| compound | symmetry | functional | calculated direct band gap [eV] | lab value |
|---|---|---|---|---|
| CdZn3O4 | P3m1 | DFT-PBE | 0.278 | CdZn3O4 (alloy, P63mc): band gap = 2.46 eV (film, near-band-edge luminescence) |